First-principles data

Within r2SCAN meta-GGA, SrRh3Si2 [Imma] is found to have a density of 7.61 g/cm³, an energy above competing phases of -65 meV/atom, a cohesive energy of 5.52 eV/atom and a states at Fermi level of 0.34 per eV per atom.
Within r2SCAN meta-GGA, Tl3BSe3 [P21/m] is found to have a shear modulus of 5 GPa and a Young's modulus of 15 GPa.
The point defect H(i) in CuHg2InSe4 [Cm] was studied in the study of a defect (r2SCAN+rVV10, against HSE06's band edges), where its defect's formation energy in mid-gap, under the growth that favours it equals 1.01 eV.
Cu13Ge2 [C2/m] was studied in r2SCAN meta-GGA, where its density equals 9.02 g/cm³, its energy above competing phases equals 12 meV/atom, its cohesive energy equals 3.88 eV/atom and its states at Fermi level equals 0.28 per eV per atom.
A (111)-oriented surface of indium orthoarsenate [Cmcm] was studied in r2SCAN meta-GGA, where its surface energy equals 0.89 J/m².
Within r2SCAN meta-GGA, zirconium monosilicide [Fm-3m] is found to have a volume of 19.7 Å³ per atom. When ZrSi (Cmcm) is measured, the volume is 17.49 Å³/atom (diffraction).
A (20-21)-oriented surface of C14 Laves phase ZrTc2 was studied in r2SCAN meta-GGA, where its surface energy equals 2.72 J/m².
A (010)-oriented surface of In2SiS3 [P-1] was studied in r2SCAN+rVV10, where its ionization energy equals 4.97 eV.
A (211)-oriented surface of Ga4GeSb2Te [I-42m] was studied in r2SCAN+rVV10, where its surface energy equals 0.77 J/m².
A15 Ta3Sb was studied in r2SCAN+rVV10, where its formation energy equals -0.19 eV per atom.
Within r2SCAN+rVV10, NaTlS3 [Cmc21] is found to have a magnetic moment of 0.00 μB per atom.
Ti7VN8 [Fm-3m] was studied in r2SCAN+rVV10, where its shear modulus equals 205 GPa and its Young's modulus equals 500 GPa.